{"formula": "tetragonal SrPbN2", "sg": "I-42d", "xc": "PBEsol", "calculated smallest direct gap [eV]": 0.327}
{"formula": "orthorhombic SnO2", "sg": "Pnma", "xc": "optB88-vdW", "calculated smallest direct gap [eV]": 1.345, "expt.": "SnO2 (P42/mnm): band gap = 3.6 eV (300 K, optical)"}